Computed values

Calculations on B2 TiPd (Pm$\bar{3}$m) (at 5 GPa) with GGA-PBEsol yield a volume of 15.0 Å³/atom. Measurements on TiPd (Pm-3m) at ambient pressure find a volume of 16.08 Å³/atom (diffraction).
Calculations on Te2 V1 (P6$_3$mc) with HSE06 yield a theoretical band gap of 0.00 eV.
Calculations on Be1 P2 (P2$_1$/c) (at 10 GPa) with r²SCAN yield a theoretical band gap of 1.10 eV.
Calculations on Hf1 Mg1 O5 Ti1 (Cmc2$_1$) ((001)-plane biaxial strain: +2.4%, cell clamped out of plane) with MACE-MPA-0 (machine-learned potential) yield an energy relative to the unstrained cell of 15.57 meV/atom and a mean in-plane stress, positive in tension of 7.763 GPa.
Calculations on Ag3 Al1 La2 (Fmmm) (under +2.25% shear between [001] and [010]) with MS-PBEl yield a density of states within about 0.4 eV of the Fermi level of 0.771 states/eV per atom.
Calculations on CrRhPd6 (P4/mmm) with LDA (remark: not the ground state; doubtful) yield a density of states within about 0.2 eV of the Fermi level of 1.513 states/eV per atom, a spin polarisation near the Fermi level of 31.31 % and a largest spin moment on one atom of 2.723 μB.
With r²SCAN, we obtain for C4 Ge2 Si3 Sn3 (Cm) ((001) in-plane biaxial strain of +0.8%) a longest distance from C to its first shell of neighbours of 2.387 Å and a strain normal to the (001) plane of -0.292 %.
With GGA-PBEsol, we obtain for Cd1 S1 (P4$_2$/mnm) a volume of 26.2 Å³/atom. In the lab, Cd1 S1 (F-43m) shows a volume of 24.81 Å³/atom (diffraction).
Calculations on Cd3 Ir4 Si1 (I4/mmm) with PET-MAD-S 1.6 (machine-learned potential) yield a shear modulus (Hill average) of 47.56 GPa, a Young's modulus (Hill average) of 131.2 GPa, an elastic constant C11 of 285.4 GPa, an elastic constant C12 of 131.9 GPa, an elastic constant C13 of 147.2 GPa and an elastic constant C33 of 215.6 GPa.
Calculations on Mg5 Zn1 (Amm2) ((100) in-plane biaxial strain of +1%) with HISS yield a volume of 21.6 Å³/atom.
With GGA-PBEsol, we obtain for elpasolite Cs$_2$AgBiBr$_6$ (at 3 GPa) a static permittivity of 12.2.
Calculations on CaSb2O4 (I4/mmm) (on the lattice of CaIn2O4) with TASK (remark: doubtful) yield a hole mass (harmonic mean over directions) of 1.981 m_e.